DFT results

Crystal & Symmetry & System & expt. & Theory & Remark & Result \\
\hline
K4O6SbTa & P3 & -1.5% strain applied along the [0001] axis & - & SevenNet-l3i5+D3(BJ) (machine-learned potential) & without LO-TO splitting & highest zone-center phonon 785 cm-1 \\
Co3Ti & I4/mmm & - & - & r2SCAN+rVV10 & doubtful & magnetic moment 0.9 μB/atom \\
NiTe2Zr6 & P-62m & ε_biax = +2.4% in the (0001) plane & - & RPBE & - & volume 22 Å³/atom \\
InGa3Al2As6 & C2 & +5.4% shear strain between [001] and [010] & - & DFT (PBE) & - & electron effective mass 0.04 m_e \\
IrCo2Ag & P4/mmm & - & - & MS2 & - & magnetic moment 1.3 μB/atom \\
TiTa & P-3m1 & - & - & EAM (force field) & - & volume 18 Å³/atom \\
B6CoFe2Ni3 & Amm2 & - & - & DFT-LDA & - & magnetic moment 0.1 μB/atom \\
AsGaInSb & Pmm2 & - & - & PET-MAD-S 1.6 (machine-learned potential) & - & elastic Debye temperature 243.6 K \\
Sn5Si & P-3m1 & - & - & r2SCAN meta-GGA & - & elastic constant C44 24.21 GPa; Poisson's ratio (Hill average) 0.251; Vickers hardness (empirical estimate) 4.293 GPa; longitudinal speed of sound in a polycrystal 4.026 km/s; transverse speed of sound in a polycrystal 2.321 km/s; elastic Debye temperature 240.2 K \\
Cd2ClSb & P3m1 & - & - & DFT (PBE) & - & density of states within about 0.2 eV of the Fermi level 0.203 states/eV per atom; mean Fermi velocity 4.148 10⁵ m/s \\
fluorite-type CoSi2 & Fm-3m & (110) biaxial strain, ε_∥ = -2.25%, ε_⊥ = 0 & - & DFT (PBEsol) & - & density of states within about 0.2 eV of the Fermi level 0.324 states/eV per atom; mean Fermi velocity 7.704 10⁵ m/s; energy relative to the unstrained cell 19.20 meV/atom; mean in-plane stress, positive in tension -11.46 GPa \\
La2Cu2ZnSn & Pc & - & - & vdW-DF & - & density of states within about 0.4 eV of the Fermi level 0.738 states/eV per atom \\
delafossite CuInO2 & - & ε_biax = +1.5% in the (11-20) plane & unstrained CuInO2 (R-3m): volume 13.60 Å³/atom (diffraction) & DFT (PBEsol) & - & volume 14 Å³/atom \\
HfO7Sc2Si & Cm & - & - & MACE-MPA-0+D3(BJ) (machine-learned potential) & - & bulk modulus 121 GPa \\
CuC5N3H4S & P2_1 & - & - & HSE06 hybrid DFT & - & theoretical band gap 2.5 eV \\
InGaAl2P4 & P3m1 & P3m1 order with 10% unlike pairs & - & MACE-MPA-0 (machine-learned potential) & - & energy relative to the P3m1 order with 40% unlike pairs 1.066 meV/atom \\
N3TiZr2 & P2/m & - & - & r2SCAN+rVV10 & - & density of states within about 0.4 eV of the Fermi level 0.368 states/eV per atom \\
HISe2Y2 & Pmm2 & - & - & HSE06@PBE & - & theoretical smallest direct gap 1.263 eV \\
Se4SnZr & - & isolated sheet, ε_biax = -1.5% in plane & - & DFT (PBE) & - & energy relative to the unstrained cell 4.441 meV/atom; mean in-plane stress, positive in tension -1.122 N/m \\
Mo2Nb2W & I4/mmm & -4.5% strain applied along the [100] axis & - & DFT (PBE) & - & volume 16 Å³/atom \\
B3CTi4 & Pm & (001) biaxial strain, ε_∥ = +2.4%, ε_⊥ = 0 & - & DFT (PBE) & - & density of states within about 0.2 eV of the Fermi level 0.504 states/eV per atom; energy relative to the unstrained cell 18.94 meV/atom; mean in-plane stress, positive in tension 11.76 GPa \\
C5Ta4Zr & R-3m & ε_biax = +1.5% in the (0001) plane & - & PET-OMAD-S (machine-learned potential) & - & volume 11 Å³/atom \\
GeCO4 & P2 & on the lattice of SiCO4 & - & HSE06@PBE & - & theoretical band gap 6.2 eV \\
GeSi4Sn2 & R3m & - & - & SevenNet-0 (machine-learned potential) & - & volume 24 Å³/atom \\
rutile O2Ti & - & ε_biax = +0.5% in the (001) plane & unstrained O2Ti (P42/mnm): volume 10.41 Å³/atom (diffraction) & DFT (PBEsol) & - & volume 10 Å³/atom \\
defect chalcopyrite Ga2Se4Zn & - & (001) biaxial strain, ε_∥ = +3%, ε_⊥ = 0 & - & DFT (PBE) & doubtful & static dielectric constant 11 \\
Au2N3PRb2Ti2 & Fmm2 & - & - & r2SCAN0 & - & theoretical smallest direct gap 2.038 eV \\
ordered W0.5Mo0.5Al2 & F222 & - & - & SevenNet-l3i5 (machine-learned potential) & - & formation energy -0.2 eV/atom \\
MoPtSi4Ti2 & Pm & ε_biax = +2% in the (001) plane & - & PET-OMAD-S (machine-learned potential) & - & energy relative to the unstrained cell 9.300 meV/atom; mean in-plane stress, positive in tension 4.795 GPa \\
AuBiPd3Sn & P3m1 & - & - & MACE-MPA-0 (machine-learned potential) & - & bulk modulus 95 GPa \\
As2Se3 & - & sheet, +1.6% uniaxial strain along a shortest lattice vector & - & HSE06@PBE & - & theoretical band gap 2.2 eV \\
Pb4S5Se2Sn3 & R3m & - & - & LAK & - & theoretical smallest direct gap 0.516 eV \\